Simulation summary

crystal & space group & system & method & remark & result & expt. \\
\hline
monoclinic LiCuGa$_{2}$Se$_{2}$S$_{2}$ & C2 & +2.4% (010) biaxial strain & DFT-PBEsol & without LO-TO splitting & highest-frequency Γ mode without LO–TO splitting 383 cm-1 & - \\
tetragonal zirconium copper arsenide (Zr$_{2}$CuAs$_{4}$) & P-4m2 & - & DFT-HSE06 & - & electronic density of states near the Fermi level (within about 0.2 eV) 0.169 states/eV per atom & - \\
rhombohedral palladium silicide (Pd$_{3}$Si$_{2}$) & R-3m & +2.4% (0001) biaxial strain & MS2 & - & computed band-gap energy 0.00 eV & - \\
orthorhombic intermetallic HfV$_{2}$Mo$_{3}$ & Cmmm & - & PET-MAD-S 1.6 (machine-learned potential) & - & E$_{f}$ -0.04 eV per atom & - \\
orthorhombic intermetallic Nb$_{8}$In & Fmmm & - & DFT-r2SCAN & without LO-TO splitting & highest-frequency Γ mode without LO–TO splitting 226 cm-1 & - \\
monoclinic magnesium lanthanum hafnium oxide (MgLa$_{2}$HfO$_{6}$) & C2/m & - & r2SCAN+D3(BJ)-ATM & - & electron effective mass 1.14 m_e & - \\
monoclinic CaAsO$_{2}$Cl & P2$_{1}$/m & - & SevenNet-0 (machine-learned potential) & - & atomic volume 18.6 Å³ per atom & - \\
tetragonal Ga$_{5}$PAs$_{4}$ & I-4m2 & -1.6% (001) biaxial strain & DFT-r2SCAN & without LO-TO splitting & highest-frequency Γ mode without LO–TO splitting 367 cm-1 & - \\
monoclinic CdInGaSe$_{2}$Te$_{2}$ & C2 & +2.4% uniaxial deformation along [001] & DFT-PBEsol & without LO-TO splitting & highest-frequency Γ mode without LO–TO splitting 236 cm-1 & - \\
orthorhombic silver tantalum selenide (AgTaSe$_{3}$) & Cmcm & same cell size and shape as AgTaS$_{3}$ & DFT-r2SCAN & - & mean nearest-neighbour distance 2.523 Å; mean radius of the first coordination shell around the selenium site 2.838 Å & - \\
cubic intermetallic LiYAuAl & F-43m & - & DFT-PBEsol & - & stiffness matrix element C44 56.05 GPa; Poisson's ratio (Hill) 0.281; speed of sound (longitudinal, polycrystalline) 4.503 km/s; polycrystalline shear wave velocity 2.487 km/s; Debye temperature (elastic) 314.5 K & - \\
Ca2CuO3 & Immm & -2% biaxial strain in the (100) plane & DFT-HSE06 & - & computed band-gap energy 0.00 eV & unstrained Ca2CuO3 (Immm): band gap = 1.7 eV (electron spectroscopy) \\